When Au₃Cr₅ (P4/mmm) is calculated with MACE-MPA-0 (machine-learned potential), the formation energy per atom is 0.24 eV/atom.
We ran rev-vdW-DF2 on O₄Sn₃ (P2₁/c) (+1.5% axial strain in the [001] direction) and found that its calculated min. direct gap is 2.317 eV.
When N₈Ti₃Y₅ (I4/mmm) (C2/m-ordered, unlike-pair fraction 58%) is calculated with DFT-HSE06 (remark: doubtful: it includes the strain energy of another functional's geometry), the ΔE relative to the R3̄m configuration is 82.55 meV per atom.
When C₄H₉PO₄Se (Pc) (at p = 4 GPa) is calculated with rVV10, the average volume per atom is 9.0 Å3/atom.
We ran TM on AgAu₂Cd₂MgY₃ (Ama2) (remark: doubtful: it includes the strain energy of another functional's geometry) and found that its relative energy taking the Amm2 atomic ordering with 67% unlike-species pairs as zero is 2.419 meV per atom.
We ran v2-sregTM on AlIn₂Mn₅ (I4/mmm) and found that its net magnetic moment μ is 1.28 μB/atom.
We ran DFT-r2SCAN on AlNi₄Sc₂Si₃ (P4̄m2) ([110]–[001] shear strain: +3.38%) and found that its calculated bandgap is 0.00 eV.
Experiment gives Te2W (Pmn21) a density of 9.43 g/cm³. When 2H-Te₂W is calculated with r²SCAN+rVV10, the length of lattice vector a is 3.545 Å, the c lattice constant is 14.24 Å, the calculated density is 9.407 g/cm^3, the average nearest-neighbor distance is 2.726 Å, the shortest W–neighbor distance in the first coordination shell is 2.726 Å and the longest W bond length in the first coordination shell is 2.726 Å.
When Ag₂CuSe (C2/m) is calculated with MACE-MPA-0 (machine-learned potential), the formation energy per atom is -0.02 eV/atom.
When Mn₂Ni₅Pt₃ (P4/mmm) is calculated with DFT-r2SCAN, the net magnetic moment μ is 1.24 μB/atom.
When AgCs₂F₆Rh (Fm3̄m) is calculated with HLE17, the calculated min. direct gap is 2.288 eV.
When BaCdP₂Sr (Cmc2₁) is calculated with DFT (LDA), the average volume per atom is 27.0 Å3/atom.
We ran optPBE-vdW on EuNi (Cmcm) (remark: doubtful: it includes the strain energy of another functional's geometry) and found that its formation energy per atom is -0.26 eV/atom.
We ran TASK on Ca2TiO4 (I4/mmm) and found that its hole effective mass (harmonic mean over directions) is 1.476 m_e.
We ran MACE-MPA-0 (machine-learned potential) on Ba₂GeO₆Ta (P4/mmm) and found that its formation energy per atom is -2.69 eV/atom.
We ran rev-vdW-DF2 on Ag₂SrTe₂ (I4/mmm) and found that its formation energy per atom is -0.67 eV/atom.
When RhSn₅U (P4/mmm) is calculated with DFT-HSE06, the calculated bandgap is 0.00 eV.
When As₂Mn₂O₇ (C2/m) (FM spin arrangement) is calculated with DFT-PBEsol, the maximum spin magnetic moment on a single atom is 4.356 Bohr magnetons.
Measurements on C16H6N4O4 (P21) at ambient pressure find a volume of 10.83 Å³/atom (100 K, diffraction). We ran rVV10 on C₁₆H₆N₄O₄ (P2₁) (at p = 3 GPa) and found that its average volume per atom is 9.4 Å3/atom.
When Br₃H₂ISc₂ (P3m1) is calculated with HSE06+D3, the CBM effective mass is 1.53 m_e.
We ran r²SCAN0 on ordered CuScSeTe₀.₅S₀.₅ (P1) (at the lattice parameters of Cu₂Al₂Se₂TeS) and found that its calculated min. direct gap is 2.854 eV.
When Bi₃Ga₄InP₂ (Imm2) is calculated with PET-MAD-S 1.6 (machine-learned potential), the incompressibility is 47 GPa.
We ran DFT-r2SCAN on ordered GaP₀.₄As₀.₂Sb₀.₄ (I4̄m2) (-3% (001) biaxial strain, out-of-plane dimension fixed) and found that its average nearest-neighbor distance is 2.424 Å, its shortest Sb–neighbor distance in the first coordination shell is 2.545 Å and its longest Sb bond length in the first coordination shell is 2.554 Å.
We ran DFT-r2SCAN on Al₅InP₃Sb₃ (P3m1) (biaxial ε∥ = +1.6%, (0001) plane) and found that its length of lattice vector a is 4.215 Å, its c lattice constant is 20.42 Å, its calculated density is 3.740 g/cm^3, its average nearest-neighbor distance is 2.502 Å, its shortest In–neighbor distance in the first coordination shell is 2.555 Å and its longest In bond length in the first coordination shell is 2.721 Å.
We ran TASK on Li₄S₄Ti (I4̄2m) and found that its hole effective mass (harmonic mean over directions) is 1.826 m_e.
We ran DFT-r2SCAN on CInNbTa (P3̄m1) and found that its calculated density is 10.61 g/cm^3, its average nearest-neighbor distance is 2.395 Å, its length of lattice vector a is 3.166 Å, its c lattice constant is 14.45 Å and its average nearest-neighbor distance at the 3-coordinate Ta site is 2.183 Å.
When ordered Mg₀.₄Zn₀.₆S (Imm2) is calculated with DFT-r2SCAN, the hole effective mass (harmonic mean over directions) is 0.533 m_e.
We ran DFT-r2SCAN on Fe₃V (Pm3̄m) (remark: doubtful) and found that its net magnetic moment μ is 1.19 μB/atom.
We ran DFT-r2SCAN on ordered In₀.₈Al₀.₂N (Cm) (biaxial ε∥ = -0.5%, (001) plane) and found that its longest In bond length in the first coordination shell is 2.188 Å and its εzz (z normal to the (001) plane) is 0.524 %.
We ran DFT-r2SCAN on Li₂S₆SrY₃ (C2/m) and found that its incompressibility is 58 GPa.
Measurements on SY (Fm-3m) find a bulk modulus of 96.95 GPa (single crystal, from ultrasonic single-crystal elastic constants). When rock-salt SY is calculated with DFT-PBEsol, the incompressibility is 104 GPa.
We ran DFT-PBEsol on TeV (Cmcm) (at the lattice parameters of VSe) and found that its net magnetic moment μ is 0.00 μB/atom.